DFT results

formula, space group, case, experiment, method, remark, result
Cd2Sb2O7 (cadmium pyroantimonate), Fd-3m, +3% uniaxial deformation along [001], -, PET-OMAD-S (machine-learned potential), -, V/N 13 Å^3/atom
InCl (indium monochloride), -, "2D sheet, fixed InBr cell", -, HSE06@PBE, -, theoretical direct band gap 3.663 eV
Li2SnTeO6, R3, -, Li2SnTeO6 (Pnn2): band gap = 4.0 eV, r2SCAN, -, theoretical direct band gap 2.802 eV
Hf2ZrTaO8, Pmm2, -0.5% (001) biaxial strain, -, MACE-MPA-0 (machine-learned potential), -, E_strain 1.004 meV atom⁻¹; mean biaxial stress (tension positive) -2.882 GPa
K2O6BrCl, R3m, +2.4% uniaxial deformation along [1-100], -, PET-OMAD-S+D3(BJ) (machine-learned potential), -, "E_strain 0.511 meV atom⁻¹; uniaxial stress (+ tensile, − compressive) 0.240 GPa"
zinc-blende boron monophosphide, -, +1.5% (001) biaxial strain, "BP (F-43m): smallest direct gap = 4.25 eV (film, photo- and electroreflectance)", HSE06, -, theoretical direct band gap 4.073 eV
Ba2MnMoO6, Fm-3m, +4.5% biaxial (001) strain at constant perpendicular cell length, -, HSE06, "doubtful: the step to a band edge, which was taken from another method's bands, may not hold here", theoretical electronic band gap 1.4 eV
MgZn5Se6, P3m1, -, -, LDA, -, a 3.966 angstrom; c-axis lattice parameter 19.63 angstrom; theoretical density 5.122 g/cm³; nearest-neighbor distance averaged over all atoms 2.426 angstrom; minimum distance from Se to its nearest neighbors 2.412 angstrom; maximum first-shell bond length around selenium 2.555 angstrom
SiSn, C2/c, -, -, r2SCAN, -, E_form 0.2 eV per atom
MnFePt2Ni4, C2/m, +1.5% uniaxial deformation along [001], -, RPBE, -, magnetic moment 1.2 Bohr magnetons per atom
Pt2PdNiGe4, Pm, -, -, PET-OMat-S (machine-learned potential), -, V/N 16 Å^3/atom
InGa2As3, P3m1, -, -, PBEsol, -, a 4.105 angstrom; c-axis lattice parameter 10.09 angstrom; theoretical density 5.401 g/cm³; nearest-neighbor distance averaged over all atoms 2.479 angstrom
MoSe2 (molybdenum(IV) selenide), -, "2D sheet, in-plane εxx = εyy = +1%", -, CHGNet 0.3.0 (machine-learned potential), -, E_strain 2.131 meV atom⁻¹; mean normal membrane stress (tension positive) 1.062 N/m
calcite-type titanium(III) borate, R-3c, -, -, RPBE+U, -, D(E) averaged from about 0.2 eV below to about 0.2 eV above EF 0.591 states/eV per atom; spin polarization near EF 100 %; largest atomic spin magnetic moment 0.936 μ_B
GaAs (gallium(III) arsenide), -, -2% (001) biaxial strain, -, bond-order (force field), -, E_strain 7.162 meV atom⁻¹; mean biaxial stress (tension positive) -2.563 GPa
BaK3, Fm-3m, -, -, PBE+D4, without LO-TO splitting, maximum zone-center phonon frequency (no LO-TO splitting) 82 1/cm
ZrSn2HfO8, I-4, -, -, SevenNet-0 (machine-learned potential), -, E_form -2.5 eV per atom
ordered GaSe0.5S0.5, -, 2D sheet, -, PBE+D3(BJ), doubtful: it includes the strain energy of another functional's geometry, E_form -0.6 eV per atom
Ti3Co3Ge2Si, P-62m, -, -, LDA, doubtful: it includes the strain energy of another functional's geometry, E_form -0.7 eV per atom
CoRu3, R-3m, fixed CoCu3 cell, -, PBE, -, D(E) averaged from about 0.2 eV below to about 0.2 eV above EF 1.186 states/eV per atom; average band velocity magnitude at EF 4.719 10⁵ m/s
WSe3 (tungsten triselenide), Pm-3m, -, -, rVV10, without LO-TO splitting, maximum zone-center phonon frequency (no LO-TO splitting) 213 1/cm
In3GaBr3, Pm-3m, -, -, PBE, -, theoretical density 4.942 g/cm³; nearest-neighbor distance averaged over all atoms 3.017 angstrom; a 6.034 angstrom; mean In-site bond distance (CN = 6) 3.017 angstrom
Ge3Si3N8, C2, +0.8% biaxial strain in the (001) plane, -, PBEsol, -, V/N 11 Å^3/atom
Ba3BPO7, P63mc, +0.75% uniaxial deformation along [0001], "unstrained Ba3BPO7 (hexagonal, P63mc): density = 4.883 g/cm³ (calculated from X-ray cell); unstrained Ba3BPO7 (P63mc): a = 5.49, c = 14.755 Å", r2SCAN, -, a 5.512 angstrom; c-axis lattice parameter 14.81 angstrom; theoretical density 4.822 g/cm³; nearest-neighbor distance averaged over all atoms 1.778 angstrom; minimum distance from O to its nearest neighbors 1.391 angstrom; maximum first-shell bond length around oxygen 1.540 angstrom
MgCdSn2O6, Pmn21, +1.5% biaxial strain in the (001) plane, -, MACE-MPA-0 (machine-learned potential), -, V/N 12 Å^3/atom
lithium formate monohydrate (LiCH3O3), -, P = 1 GPa, -, r²SCAN+D3(BJ), -, relative volume change -4.214 %
WCrO4, P-421m, +3% biaxial (110) strain at constant perpendicular cell length, -, PBEsol, -, nearest-neighbor distance averaged over all atoms 1.942 angstrom; minimum distance from O to its nearest neighbors 1.905 angstrom; maximum first-shell bond length around oxygen 2.120 angstrom
SiS2-type beryllium dichloride, -, +1.2% (001) biaxial strain, -, rVV10, -, hole eff. mass (directional harmonic avg.) 2.898 m0; E_strain 0.264 meV atom⁻¹; mean biaxial stress (tension positive) 0.312 GPa
CrAl3O6, R3, P = 6 GPa, -, SCAN, "doubtful: the k-points may have missed a band edge, or a crossing of bands", electron effective mass 2.67 m0
Na2Ti3Cl8, R3m, -, -, revTPSS, doubtful: it includes the strain energy of another functional's geometry, E_form -1.6 eV per atom
Au2Ga2Se3Te, P3m1, on the lattice of In2Ga2Se3Te, -, PBE+D3(BJ), -, nearest-neighbor distance averaged over all atoms 2.508 angstrom; mean Au-site bond distance (CN = 4) 2.471 angstrom
SrLaCu10, P6/mmm, -, -, SevenNet-0 (machine-learned potential), -, V/N 16 Å^3/atom